Within r2SCAN+rVV10, RbTlCu₂I₄ in #23 is found to have a calculated band gap of 2.66 eV.
Within DFT-r2SCAN, Mg4Ag3In in P4/mmm is found to have a bulk modulus of 64 GPa.
Within DFT-r2SCAN, YScPtCu in Amm2 is found to have a reflectance (450 nm) of 44 %, a reflectance (550 nm) of 52 %, a reflectance (633 nm) of 55 % and a reflectance (650 nm) of 58 %.
CsP₅ in #26 was studied in r2SCAN+rVV10, where its bulk over shear modulus equals 1.50, its longitudinal sound speed equals 4.01 km/s, its transverse sound speed equals 2.38 km/s, its mean sound speed equals 2.64 km/s, its Debye temperature equals 262 K and its minimum lattice thermal conductivity equals 0.55 W/(m K).
Within DFT-r2SCAN, Y₂Cu₆Ga in #164 is found to have a states at the Fermi level per eV per atom of its element (Y 4d) of 0.76, a states at the Fermi level per eV per atom of its element (Cu 3d) of 0.097, a states at the Fermi level per eV per atom of its element (Ga 4s) of 0.038 and a states at the Fermi level per eV per atom of its element (Ga 4p) of 0.43.
Sc₈P₃Se₄ in #12 was studied in DFT-r2SCAN, where its nearest neighbours (Sc–P) equals 2.57 Å and its nearest neighbours (Sc–Se) equals 2.67 Å.
The 119Sn Mössbauer spectrum of La₇Ir₂Sn₂ in #44 was studied in DFT-r2SCAN, where its isomer shift against CaSnO3 or SnO2 (Sn) equals 1.90 mm/s, its quadrupole splitting (Sn) equals 0.57 mm/s, its field gradient Vzz (Sn) equals -6.28 ×10²¹ V/m² and its field gradient's asymmetry (Sn) equals 0.74.
Within r2SCAN+rVV10, GaSnBrCl4 in C2/m is found to have an electron effective mass of 0.86 electron masses.
When CdO (Fm-3m) is measured, the bulk modulus is 150 GPa (powder, high-pressure X-ray diffraction). wurtzite CdO in P63mc was studied in DFT-r2SCAN, where its bulk modulus equals 100 GPa.
ZnCrF₅ in #15 was studied in r2SCAN+U shifted to the HSE06 gap, where its refractive index at long wavelengths equals 1.54, its electronic permittivity equals 2.38, its refractive index at 589 nm equals 1.55, its birefringence at long wavelengths equals 0.039, its birefringence at 589 nm equals 0.041 and its Abbe number equals 59.
Within DFT-r2SCAN, Ti₃Rh₂Au₃ in #189 is found to have an electrons per atom (filled shells, Ti 3d) of 2.8, a band centre from the Fermi level (filled shells, Ti 3d) of -2.34 eV, an electrons per atom (filled shells, Rh 4d) of 8.3, a band centre from the Fermi level (filled shells, Rh 4d) of -3.26 eV, an electrons per atom (filled shells, Au 5d) of 9.6 and a band centre from the Fermi level (filled shells, Au 5d) of -5.05 eV.
Ti5Si3C in P63/mcm was studied in DFT-r2SCAN, where its absorption of a small sphere in water (400 to 700 nm) equals 13 μm²/μm³ and its absorption of a small sphere in water (700 to 1350 nm) equals 5.0 μm²/μm³.
Within r2SCAN+rVV10, AlSbSe₄ in #12 is found to have an interband ε2 (0.5 eV) of 1.7, an interband ε2 (0.75 eV) of 2.9, an interband ε2 (1 eV) of 3.8, an interband ε2 (1.25 eV) of 3.2, an interband ε2 (1.5 eV) of 3.0 and an interband ε2 (2 eV) of 2.8.
Within r2SCAN+rVV10, C₆H₁₄Cl₂N₂O₂Pt in #7 is found to have a nearest neighbours (H–O) of 0.98 Å, a nearest neighbours (H–C) of 1.09 Å, a nearest neighbours (N–C) of 1.28 Å, a nearest neighbours (N–Pt) of 1.98 Å, a nearest neighbours (H–Cl) of 2.21 Å and a nearest neighbours (Pt–Cl) of 2.30 Å.
Within DFT-r2SCAN, SrSc2Pd3 in P4/mmm is found to have a mean Bader basin volume (Sr) of 19.1 Å³, a mean Bader basin volume (Sc) of 10.9 Å³ and a mean Bader basin volume (Pd) of 26.7 Å³.
Within DFT-r2SCAN, CrPd6Ag in P4/mmm is found to have a field gradient Vzz (Cr) of 1.52 ×10²¹ V/m², a field gradient's asymmetry (Cr) of 0.00, a quadrupole coupling size (Cr) of 5.52 MHz, a highest NQR line (Cr) of 2.76 MHz, a field gradient Vzz (Ag) of 0.94 ×10²¹ V/m² and a field gradient's asymmetry (Ag) of 0.00.
Within r2SCAN+rVV10, Tl₂CeAg₂Te₄ in #12 is found to have a distance to the next valence band of 0.20 eV.
Ca₂Au₂Al₆Si₃ in #107 was studied in DFT-r2SCAN, where its states at the Fermi level per eV per atom of its element (Ca 3d) equals 0.28, its states at the Fermi level per eV per atom of its element (Au 5d) equals 0.051, its states at the Fermi level per eV per atom of its element (Al 3p) equals 0.20 and its states at the Fermi level per eV per atom of its element (Si 3p) equals 0.17.
Within r2SCAN+rVV10, Ta₂Se₉ in #2 is found to have a mean Bader charge (Ta) of 1.61 e and a mean Bader charge (Se) of -0.36 e.
Within DFT-r2SCAN, LaRh in #62 is found to have an interband ε2 (0.5 eV) of 50, an interband ε2 (0.75 eV) of 53, an interband ε2 (1 eV) of 34, an interband ε2 (1.25 eV) of 31, an interband ε2 (1.5 eV) of 31 and an interband ε2 (2 eV) of 28.
CeRuIn in C2/m was studied in DFT-r2SCAN, where its interband ε2 (3 eV) equals 16 and its interband ε2 (5 eV) equals 9.3.
Within DFT-r2SCAN, NiSbP in #14 is found to have a colour CIELAB (L*) of 82, a colour CIELAB (a*) of -1, a colour CIELAB (b*) of 0.00 and a colour CIELAB (C*) of 1.
C13H16N6O in P-1 was studied in r2SCAN+rVV10, where its electrons per atom (filled shells, C 2p) equals 2.6, its band centre from the valence band top (filled shells, C 2p) equals -5.68 eV, its electrons per atom (filled shells, H 1s) equals 0.6, its band centre from the valence band top (filled shells, H 1s) equals -6.82 eV, its electrons per atom (filled shells, O 2p) equals 4.7 and its band centre from the valence band top (filled shells, O 2p) equals -4.34 eV.
Within DFT-r2SCAN, NbPd₂Ge₃ in #26 is found to have a mean Bader basin volume (Nb) of 14.4 Å³, a mean Bader basin volume (Pd) of 17.4 Å³ and a mean Bader basin volume (Ge) of 16.4 Å³.
CuCdAlS₃ in #8 was studied in r2SCAN with spin–orbit coupling, where its r2SCAN gap with the coupling equals 1.08 eV.
Within DFT-r2SCAN, PtP2O7 in P21/c is found to have a gap slope with pressure of 41.8 meV/GPa, a calculated gap slope with log volume of -3.56 eV, a calculated least direct gap slope with log volume of -3.56 eV and a hydrostatic bulk modulus of 85.3 GPa.
YInSn₂ in #123 was studied in DFT-r2SCAN, where its field gradient Vzz (Y) equals -0.40 ×10²¹ V/m², its field gradient's asymmetry (Y) equals 0.00, its field gradient Vzz (In) equals 8.50 ×10²¹ V/m², its field gradient's asymmetry (In) equals 0.00, its quadrupole coupling size (In) equals 159 MHz and its highest NQR line (In) equals 26.5 MHz.
Within r2SCAN+rVV10, SrBi₂ in #11 is found to have a resistivity times mean free path along worst axis of 137 ×10⁻¹⁶ Ω m².
Within DFT-r2SCAN, Ti5Ta2FeCo2 in P4/mbm is found to have a sizes of spin moments (with spin-orbit coupling, Fe) of 1.19 μB and a net spin moment (with spin-orbit coupling) of 0.40 μB per formula unit.
Within r2SCAN+rVV10, CsCl-type PbSe is found to have a permittivity at 633 nm (ε1) of 21 and a permittivity at 633 nm (ε2) of 10.
Within DFT-r2SCAN, NiPd₆Sb in #12 is found to have a states at the Fermi level per eV per atom of its element (Ni 3d) of 0.62, a states at the Fermi level per eV per atom of its element (Pd 4d) of 0.29, a states at the Fermi level per eV per atom of its element (Sb 5s) of 0.062 and a states at the Fermi level per eV per atom of its element (Sb 5p) of 0.33.
PbGaBrCl2 in P21/m was studied in r2SCAN shifted to the HSE06 gap with spin–orbit coupling, where its refractive index at 589 nm (along b) equals 2.19, its refractive index at 589 nm (at 40° from a) equals 2.19 and its refractive index at 589 nm (at 26° from c) equals 2.22.